First-principles data

Within DFT-r2SCAN, the (100) face of Mg-Ru-Sn compound MgRu2Sn2 (No. 127) (3.7 Å thick layer) is found to have a computed bandgap energy of 0.0 eV. The (11-20) face of potassium platinum fluoride (KPtF6) (No. 166) (11.4 Å thick layer) was studied in DFT-HSE06, where its computed bandgap energy equals 0.0 eV. Within DFT (LDA), a (11-20) film of Y2AsSb (about 8 Å thick (on the ordered crystal's own axes), with La for the outermost Y) is found to have a computed bandgap energy of 0.0 eV. The (110) face of manganese ruthenium iridium germanide (MnRuIrGe) (No. 216) (4.2 Å thick layer) was studied in PBEsol+SOC, where its computed bandgap energy equals 0.0 eV. Within DFT-r2SCAN, the (010) Cd3ZnS3Se surface (No. 8) (8.1 Å thick layer) is found to have a computed bandgap energy of 2.3 eV. Within DFT-HSE06, the (110) face of Sr-Ag-Bi compound Sr2AgBi (No. 225) (5.6 Å thick layer) is found to have a computed bandgap energy of 0.3 eV. Within r2SCAN+D3(BJ), indium bismuth selenide (InBi2Se4) (No. 166) is found to have a computed bandgap energy of 0.0 eV. Within DFT-HSE06, the (110) Ge surface (No. 136) (9.2-Å-thick slab passivated with hydrogen) is found to have a computed bandgap energy of 2.2 eV. Within HSE06+D3(BJ), TaNbAgS4 (P3m1) is found to have a computed bandgap energy of 0.0 eV. The (100) face of zirconium tantalum silicide (ZrTaSi) (No. 129) (7.6 Å thick layer) was studied in HISS, where its computed bandgap energy equals 0.0 eV. Within DFT-HSE06, scandium germanide (ScGe3) (No. 63) is found to have a computed bandgap energy of 0.0 eV. tungsten silicide (W3Si4) (No. 139) was studied in DFT-HSE06, where its computed bandgap energy equals 0.0 eV. The (110) face of Rh-Cu compound Rh4Cu (No. 87) (12.6 Å thick layer) was studied in DFT-PBEsol, where its computed bandgap energy equals 0.0 eV. Within DFT-HSE06, the (010) surface of CdHg4SSe4 (Imm2) (4.3 Å film) is found to have a computed bandgap energy of 1.9 eV. Within WC, the (110) face of gold silver germanide (Au6Ag2Ge) (No. 65) (13.8 Å thick layer) is found to have a computed bandgap energy of 0.0 eV. Within HSE12, a nanosheet of scandium hafnium telluride (ScHfTe4) (No. 10) (3L) is found to have a computed bandgap energy of 0.0 eV. barium strontium indium arsenide (Ba2SrIn2As4) (No. 12) was studied in DFT-HSE06, where its computed bandgap energy equals 0.8 eV. The (010) face of Y-Ni-Ga compound YNiGa (No. 62) (8.5 Å thick layer) was studied in DFT-HSE06, where its computed bandgap energy equals 0.0 eV. The (10-10) face of Sc-Rh-Au-Ag compound Sc4RhAu2Ag (No. 166) (4.1 Å thick layer) was studied in DFT-r2SCAN, where its computed bandgap energy equals 0.0 eV. Within HISS, the (11-20) face of Y-Ni-Ga-Al compound YNi4Ga2Al (No. 166) (10.0 Å thick layer) is found to have a computed bandgap energy of 0.0 eV. Within DD-RSH-CAM, magnesium aluminum gallium oxide (MgAlGaO4) (No. 74) is found to have a computed bandgap energy of 7.7 eV. The (010) face of barium platinum arsenide (Ba2PtAs2) (No. 12) (6.4 Å thick layer) was studied in vdW-DF3-opt1, where its computed bandgap energy equals 0.0 eV. Within HSEsol, the (100) perovskite CdSnO3 surface (8.4 Å thick layer) is found to have a computed bandgap energy of 2.3 eV. In experiments on bulk CdSnO3 (Pnma), the band gap is 3.0 eV (powder). Within DFT-HSE06, the (100) face of Y-Zn-Ga compound YZn2Ga2 (No. 139) (6.1 Å thick layer) is found to have a computed bandgap energy of 0.0 eV. Within N12, the (11-20) surface of Zr6AlN (R-3) (12.6 Å film) is found to have a computed bandgap energy of 0.0 eV. barium gold germanide (BaAuGe) (No. 187) was studied in DFT (LDA), where its computed bandgap energy equals 0.0 eV. Within HISS, the (001) face of La-Rh-In compound LaRhIn2 (No. 63) (11.9 Å thick layer) is found to have a computed bandgap energy of 0.0 eV. Within DFT (LDA), Co2In2SnBi (Cm) is found to have a computed bandgap energy of 0.0 eV. the (11-20) InAl3P2Sb2 surface (No. 156) (4.2 Å thick layer) was studied in HISS+SOC, where its computed bandgap energy equals 2.5 eV. The (110) surface of CdZnS2 (I-42d) (6.0 Å film) was studied in vdW-DF-cx, where its computed bandgap energy equals 2.3 eV. titanium nickel telluride (TiNi2Te3) (No. 11) was studied in BEEF-vdW, where its computed bandgap energy equals 0.0 eV. Within DFT-HSE06, Y3ScAl2In2N8 (No. 10) is found to have a computed bandgap energy of 2.6 eV.